Computed values

r2SCAN+SOC predicts that ScPtPdIn (F-43m) has a N(E) within ~0.2 eV of EF of 0.455 states/eV per atom and an average Fermi velocity of 6.779 10⁵ m/s.
GGA-PBEsol predicts that tetragonal Li₅PSe (P4/mmm, No. 123) (constrained to the Li₅PS lattice) has a lowest zone-center optical phonon frequency (negative if imaginary) of 140.1 cm⁻¹, an average electronic part of the relative permittivity of 6.132, a n∞ (orientational average) of 2.476 and a birefringence Δn (ne − no) of 0.011.
r2SCAN+D3(BJ)-ATM gives orthorhombic HfMgGeO₅ (Cmc2₁, No. 36) an effective mass of electrons of 0.51 m_e.
GGA-PBEsol predicts that tetragonal ordered Sn₀.₅Si₀.₅O₂ (I4₁/a, No. 88) has a volume of 10 Å3/atom.
r²SCAN gives Y4Ga2Al (R-3m) (on the lattice of Ca4Ga2Al) an avg. NN distance rNN of 3.098 Å and an average Y-site bond length (first coordination sphere) of 3.320 Å.
GGA-PBEsol gives tetragonal RhIr₂V (P4/mmm, No. 123) a B0 of 333 GPa.
GGA-PBEsol gives orthorhombic LuSi (Cmcm, No. 63) (constrained to the HfSi lattice) a N(E) within ~0.2 eV of EF of 0.591 states/eV per atom.
HSE predicts that orthorhombic Al₂GaP₃ (Imm2, No. 44) ((001)-plane biaxial strain: +3%, cell clamped out of plane) has a theoretical bandgap energy of 2.2 eV.
LDA predicts that smithsonite (ZnCO3) (R-3c) (-1% biaxial strain in the (11-20) plane) has a theoretical bandgap energy of 3.6 eV.
PBEsol+DMFT predicts that tetragonal Pt₅PdCo₂ (I4/mmm, No. 139) has a largest long-lived d-shell local moment in the paramagnetic state of 1.743 Bohr magnetons, an instantaneous d-shell moment (maximum over sites) of 1.970 Bohr magnetons and a quasiparticle mass enhancement factor m*/mb of 3.749.
PET-OMAD-S (machine-learned potential) gives orthorhombic Ba₃SSe₂ (Immm, No. 71) a B0 of 40 GPa.
PBEsol+DMFT gives L21 Co₂MnGe (ε_biax = -4.5% in the (001) plane) a largest long-lived d-shell local moment in the paramagnetic state of 3.216 Bohr magnetons and an instantaneous d-shell moment (maximum over sites) of 3.432 Bohr magnetons.
r²SCAN gives orthorhombic Al₃PAs₂ (Imm2, No. 44) (at p = 2 GPa) an a-axis length of 3.936 Å, a unit-cell parameter b of 11.80 Å, a c-axis lattice parameter of 5.560 Å, a crystallographic density Dx of 3.366 g/cm³, an avg. NN distance rNN of 2.383 Å and a min. Al–1NN distance of 2.355 Å.
r2SCAN+SOC predicts that rhombohedral ordered Ge₀.₈Si₀.₂ (R3m, No. 160) has a theoretical min. direct gap of 0.592 eV. In the lab, Ge0.8Si0.2 (hexagonal (lonsdaleite, 2H) random alloy, P63/mmc) shows a band gap of 0.57 eV (nanostructure, 4 K, photoluminescence).
PET-OMat-S+D3(BJ) (machine-learned potential) gives tetragonal AlHg₂CuS₄ (I-42m, No. 121) a Hill shear modulus of 22.06 GPa, an aggregate Young's modulus Y (VRH) of 59.91 GPa, a c11 of 87.79 GPa, a c12 of 58.76 GPa, a c13 of 62.05 GPa and a c33 of 92.04 GPa.
r2SCAN+SOC gives Ga4AlInN4SbP (Cm) a formation energy from the elements of -0.2 eV/atom.
r2SCAN+rVV10 predicts that hexagonal CuPtTa (P-6m2, No. 187) has an ab-plane ρ × λ of 10.73 10⁻¹⁶ Ω m² and a ρλ figure of merit for c-axis transport of 6.209 10⁻¹⁶ Ω m².
B1WC gives AlPS4 (I-4) a theoretical bandgap energy of 3.5 eV.
PET-MAD-S 1.6 (machine-learned potential) predicts that tetragonal La₂SrS₂F₄ (I4/mmm, No. 139) has a lowest zone-center optical phonon frequency (negative if imaginary) of 68.26 cm⁻¹.
GGA-PBEsol predicts that orthorhombic AlZn₃Zr₂ (Pmm2, No. 25) has a N(E) within ~0.2 eV of EF of 0.544 states/eV per atom.
r²SCAN gives LaScSe2 (P4/mmm) an ab-plane ρ × λ of 11.57 10⁻¹⁶ Ω m² and a ρλ figure of merit for c-axis transport of 10.90 10⁻¹⁶ Ω m².
r²SCAN gives cubic Ni₅Ta (F-43m, No. 216) (uniaxial strain ε = +1.2% along [111]) a volume of 12 Å3/atom.
r2SCAN+D3(BJ) predicts that rhombohedral LaF₂Cl (R-3m, No. 166) has a lowest zone-center optical phonon frequency (negative if imaginary) of 53.63 cm⁻¹.
r²SCAN gives Hf2Si3Ge5 (R3m) a formation energy from the elements of 0.2 eV/atom.
optB86b-vdW predicts that monoclinic Al₂Ni₂Ba (C2/m, No. 12) (constrained to the BaNi₂Ga₂ lattice) has a N(E) within ~0.2 eV of EF of 0.713 states/eV per atom.
r²SCAN gives 2H-InAs (uniaxial strain ε = +1% along [11-20]) an E_strained − E_unstrained of 0.682 meV/atom and a uniaxial tensile stress (negative in compression) of 0.764 GPa.
GGA-PBEsol predicts that tetragonal In₄NPAs₂ (P-4m2, No. 115) has a lowest zone-center optical phonon frequency (negative if imaginary) of 42.36 cm⁻¹.
WC predicts that tetragonal CuAu₂ (P4/nmm, No. 129) has a N(E) within ~0.2 eV of EF of 0.293 states/eV per atom.
r²SCAN gives stannite-type ZnCu₂GeTe₄ an a-axis length of 6.026 Å, a c-axis lattice parameter of 11.99 Å, a crystallographic density Dx of 5.918 g/cm³, an avg. NN distance rNN of 2.580 Å, a min. Ge–1NN distance of 2.647 Å and a distance from Ge to its farthest first-shell neighbor of 2.647 Å. As measured, it has a = 5.99 Å (powder) and a density of 6.067 g/cm³ (stannite, 300 K, X-ray).
optPBE-vdW predicts that 3R-NbSe2 (R3m) (remark: without LO-TO splitting) has a highest Γ-point phonon frequency of 268 cm⁻¹.
optPBE-vdW predicts that trigonal AgPt (P-3m1, No. 164) has a N(E) within ~0.2 eV of EF of 0.726 states/eV per atom and an average Fermi velocity of 5.101 10⁵ m/s.
N12-SX predicts that tetragonal MoCs₂OBr₅ (I4mm, No. 107) (ε_biax = -3% in the (001) plane) has a theoretical bandgap energy of 2.1 eV.